DFT results

LaHf2Ga2 (I4/mmm, no. 139) / DFT-PBEsol / volume: 22.4 Å³/atom
Ir7Cu (Fm-3m, no. 225) / DFT-r2SCAN / volume: 14.0 Å³/atom
MgSO4 (I-4, no. 82), uniaxial [001] strain of -1% / OFR2 / volume: 16.0 Å³/atom [observed: unstrained MgSO4 (Pnma): volume = 11.30 Å³/atom (4 K, diffraction)]
Rb2MgCdF6 (Fm-3m, no. 225), ε_biax = +2.25% in the (001) plane / DFT-r2SCAN / volume: 15.6 Å³/atom
IrAsTe (Pmn2_1, no. 31), ε_biax = +1% in the (100) plane / rSCAN / volume: 21.0 Å³/atom
PtTe2 (P-3m1, no. 164) / DFT-PBEsol / volume: 24.2 Å³/atom [observed: volume = 24.43 Å³/atom (diffraction)]
orthorhombic OsB2 (Pmmn, no. 59), P = 6 GPa / rMS-RPBEl / volume: 9.0 Å³/atom [observed: OsB2 (Pmmn) at ambient pressure: volume = 9.18 Å³/atom (diffraction)]
TiZr2N (Immm, no. 71) / DFT-HSE06 / volume: 16.7 Å³/atom
Cu2ZnSnS4 (I-4), +3% uniaxial strain along [001] / DFT-PBEsol / volume: 19.5 Å³/atom [observed: unstrained Cu2ZnSnS4 (I-4): volume = 20.02 Å³/atom (293 K, diffraction)]
BeGePAs (I2_12_12_1, no. 24) / DFT (LDA) / volume: 18.0 Å³/atom
AuAs (Cmcm) / PET-OMAD-S (machine-learned potential) / volume: 21.1 Å³/atom
KLuO2 (R-3m) / DFT-r2SCAN / volume: 15.2 Å³/atom